crystal	space group	theory	volume [Å³/atom]	measured
Pb₂O₃ (lead sesquioxide)	R3̄	DFT (PBEsol)	17	Pb2O3 (P21/c): volume = 15.28 Å³/atom (diffraction)
LuPo (lutetium polonide)	Fm3̄m	DFT (r2SCAN)	30	volume = 29.20 Å³/atom (diffraction)
Pd₅Au	P4/mmm	DFT (PBEsol)	15	-
La₃Co₃Sb	P6₃/m	SevenNet-0 (machine-learned potential)	25	-